[PET-OMat-S (machine-learned potential)] C54-titanium disilicide, +0.8% (100) biaxial strain: volume = 14.3 Å3/atom [measured: unstrained TiSi2 (Fddd): volume 14.14 Å³/atom (diffraction)]
[WC] Mg2AgInSe4 [Cm]: volume = 27.2 Å3/atom
[vdW-DF-cx] MgZn2F6 [P-31m], at a pressure of 4 GPa: volume = 11.1 Å3/atom
[MACE-MPA-0 (machine-learned potential)] BaPtNi [Imma]: volume = 20.6 Å3/atom
[GGA-PBEsol] NaAu2PSe4 [I222], at a pressure of 1.5 GPa: volume = 23.3 Å3/atom
[WC] AlBN2 [P-4m2], at a pressure of 7.5 GPa: volume = 7.9 Å3/atom
[MS-PBEl] Al3AsSb2 [P3m1], at a pressure of 1 GPa: volume = 27.3 Å3/atom
[r2SCAN meta-GGA] BaZnAl3 [I4mm]: volume = 22.7 Å3/atom
[PET-OMAD-S (machine-learned potential)] MgZrRu4 [F-43m], +1% (001) biaxial strain: volume = 15.8 Å3/atom
[r2SCAN meta-GGA] MgPb3Sn2Te6 [C2/m], at 8 GPa: volume = 28.5 Å3/atom
[MACE-MPA-0 (machine-learned potential)] In2AlSb3 [Cm]: volume = 33.9 Å3/atom
[HSE06 hybrid DFT] MnPtCu2 [I4/mmm], uniaxial strain ε = +4.5% along [110]: volume = 13.9 Å3/atom
[AM05] Ba3SnS4 [Pmm2], at 8 GPa: volume = 25.6 Å3/atom
[GGA-PBEsol] ordered Mg0.5Cd0.25Zn0.25Te [I-4]: volume = 32.1 Å3/atom
[AFQMC] zinc-blende beryllium sulfide, at a pressure of 4.5 GPa: volume = 13.7 Å3/atom
[HSE06 hybrid DFT] ordered InP0.4As0.4Sb0.2 [R3m]: volume = 28.6 Å3/atom
[rVV10] Ca2PdCuP2 [P-6m2]: volume = 19.7 Å3/atom
[HSE06 hybrid DFT] Ti3VC2Si2 [P3m1]: volume = 12.2 Å3/atom
[MACE-MPA-0 (machine-learned potential)] BaFe2C2 [I4/mmm], +1.5% (001) biaxial strain: volume = 14.7 Å3/atom
[HSE06 hybrid DFT] Pd2GaAl2 [P-3m1]: volume = 16.0 Å3/atom
[MACE-MPA-0 (machine-learned potential)] ordered Sc2Hf0.5Ti0.5In3 [I4/mmm]: volume = 21.8 Å3/atom
[vdW-DF2] ZrW2S6 [C2/m]: volume = 22.1 Å3/atom
[SevenNet-0 (machine-learned potential)] Mg2YCu2 [I4/mmm]: volume = 19.5 Å3/atom
[GGA-PBEsol] InAl2B2N5 [Imm2], +1.5% uniaxial strain along [001]: volume = 9.2 Å3/atom